r2SCAN+rVV10 run on ZrTiSnTe₆, atomically thin sheet finished: density of states within about 0.2 eV of the Fermi energy = 0.321 states/eV per atom
PBEsol+SOC run on LiYAuP₂ (Pmmm) finished: density of states within about 0.2 eV of the Fermi energy = 0.431 states/eV per atom
r2SCAN+rVV10 run on Co₃Fe (Pm-3m) finished: density of states within about 0.2 eV of the Fermi energy = 0.568 states/eV per atom, Fermi-surface average of v_F = 5.194 10⁵ m/s, near-E_F spin polarization = -58.51 %, highest spin moment of any atom = 2.811 μ_B
rSCAN run on fcc silver finished: density of states within about 0.2 eV of the Fermi energy = 0.257 states/eV per atom, Fermi-surface average of v_F = 14.76 10⁵ m/s
PBEsol run on PdTaNbS6, sheet, +1.5% uniaxial strain along a shortest lattice vector finished: density of states within about 0.2 eV of the Fermi energy = 0.150 states/eV per atom, strain energy = 2.341 meV per atom, uniaxial stress as force per unit width (positive for tension) = 1.567 N/m
WC run on MoSnSe₄, atomically thin sheet finished: density of states within about 0.2 eV of the Fermi energy = 0.553 states/eV per atom
PW91 run on Fe2PtPd3Ni2 (Pmm2), +1.6% biaxial strain in the (001) plane finished: density of states within about 0.2 eV of the Fermi energy = 0.819 states/eV per atom, near-E_F spin polarization = -57.85 %, highest spin moment of any atom = 3.080 μ_B
r2SCAN run on TiCo₂Al (P4/mmm) finished: density of states within about 0.2 eV of the Fermi energy = 0.305 states/eV per atom, Fermi-surface average of v_F = 4.386 10⁵ m/s, near-E_F spin polarization = 94.64 %, highest spin moment of any atom = 0.871 μ_B; vs experimental value: TiCo2Al (Fm-3m): ordered moment = 0.35 μB (for Co)
PBEsol run on Ni₃Pt (R-3m), in the unit cell of Ni₃Fe finished: density of states within about 0.2 eV of the Fermi energy = 1.467 states/eV per atom, Fermi-surface average of v_F = 2.920 10⁵ m/s, near-E_F spin polarization = -71.24 %, highest spin moment of any atom = 0.623 μ_B, intraband plasma frequency ω_p (isotropic average) = 7.232 eV, basal-plane Drude plasma energy ħω_p = 7.588 eV
PW91 run on TaAlN2 (P-3m1) finished: density of states within about 0.2 eV of the Fermi energy = 0.223 states/eV per atom, Fermi-surface average of v_F = 5.151 10⁵ m/s
r2SCAN run on ZrGa2-type TiAl₂, +2.25% uniaxial strain parallel to [001] finished: density of states within about 0.2 eV of the Fermi energy = 0.394 states/eV per atom
r2SCAN run on SiGe (I-4m2) finished: density of states within about 0.2 eV of the Fermi energy = 0.342 states/eV per atom, Fermi-surface average of v_F = 13.63 10⁵ m/s
AM05 run on MgCu2-type ZrV₂, +1% equibiaxial strain in (110), other strain components zero finished: density of states within about 0.2 eV of the Fermi energy = 1.994 states/eV per atom
LDA run on CuCo₂GaO₄ (C2/m), (100) biaxial strain, ε = +0.8% finished: density of states within about 0.2 eV of the Fermi energy = 0.304 states/eV per atom, strain energy = 1.023 meV per atom, direction-averaged in-plane stress σ_ip (positive for tension) = 2.413 GPa
PBEsol run on MnVO₃ (R-3) (remark: doubtful) finished: density of states within about 0.2 eV of the Fermi energy = 0.399 states/eV per atom, near-E_F spin polarization = -89.46 %
PBE+U run on K₂LiMnF₆ (Fm-3m) finished: density of states within about 0.2 eV of the Fermi energy = 0.409 states/eV per atom, near-E_F spin polarization = 100 %, highest spin moment of any atom = 3.881 μ_B
PBEsol run on 1T-FeCl2 (P-3m1), started as octahedral (1T) finished: density of states within about 0.2 eV of the Fermi energy = 0.757 states/eV per atom, Fermi-surface average of v_F = 1.585 10⁵ m/s, near-E_F spin polarization = -100 %, highest spin moment of any atom = 3.422 μ_B; vs experimental value: FeCl2 (R-3m): ordered moment = 4.2 μB (for Fe, 4.2 K)
LDA run on SnSi₄C (P3m1), +1.6% equibiaxial strain in (0001), other strain components zero finished: density of states within about 0.2 eV of the Fermi energy = 0.154 states/eV per atom
PBE run on ZnZrO₂Se (P4/mmm) finished: density of states within about 0.2 eV of the Fermi energy = 0.277 states/eV per atom
r2SCAN run on Zr₃C (P6₃22) finished: density of states within about 0.2 eV of the Fermi energy = 0.837 states/eV per atom
RPBE run on WPt2Se6, sheet (remark: doubtful: the average over energy may be far from the value at the Fermi level itself, and can even change the other way) finished: density of states within about 0.2 eV of the Fermi energy = 0.672 states/eV per atom
PBEsol run on Sr₂VTaO₆ (P4/mmm) finished: density of states within about 0.2 eV of the Fermi energy = 0.241 states/eV per atom, near-E_F spin polarization = 70.24 %, highest spin moment of any atom = 1.337 μ_B
vdW-DF-cx run on AuAlNBr (R3m) finished: density of states within about 0.2 eV of the Fermi energy = 0.450 states/eV per atom, Fermi-surface average of v_F = 2.953 10⁵ m/s
LDA+U run on SbTaAs₂F₂ (P-6m2) finished: density of states within about 0.2 eV of the Fermi energy = 0.278 states/eV per atom
LDA run on NiAl₂ (P-3m1), (0001) biaxial strain, ε = +1.5% finished: density of states within about 0.2 eV of the Fermi energy = 0.428 states/eV per atom
BLYP run on SrSc2PbO6 (P4/mmm), at 3 GPa finished: density of states within about 0.2 eV of the Fermi energy = 0.954 states/eV per atom
PBEsol run on simple cubic bismuth (Pm-3m) finished: density of states within about 0.2 eV of the Fermi energy = 0.533 states/eV per atom, Fermi-surface average of v_F = 17.21 10⁵ m/s
PBE run on B20 manganese monosilicide, +2% uniaxial strain parallel to [110] finished: density of states within about 0.2 eV of the Fermi energy = 0.614 states/eV per atom, near-E_F spin polarization = -55.12 %, highest spin moment of any atom = 1.061 μ_B, strain energy = 4.583 meV per atom, uniaxial stress (+ tensile, − compressive) = 6.525 GPa; vs experimental value: unstrained MnSi (cubic B20, P213): ordered moment = 0.4 μB (for Mn, helimagnetic ordered state)
PBEsol run on VNbC₂ (P-6m2) finished: density of states within about 0.2 eV of the Fermi energy = 0.844 states/eV per atom, Fermi-surface average of v_F = 2.868 10⁵ m/s, near-E_F spin polarization = 0.77 %, highest spin moment of any atom = 0.374 μ_B
PBE run on CuGeSTe (R3m) finished: density of states within about 0.2 eV of the Fermi energy = 0.405 states/eV per atom, Fermi-surface average of v_F = 6.967 10⁵ m/s
WC run on NaSr₂SiBr (P4mm), in the unit cell of NaSr₂SiI finished: density of states within about 0.2 eV of the Fermi energy = 0.171 states/eV per atom
PBE run on GeSn₂ (P-3m1), at 3 GPa finished: density of states within about 0.2 eV of the Fermi energy = 0.086 states/eV per atom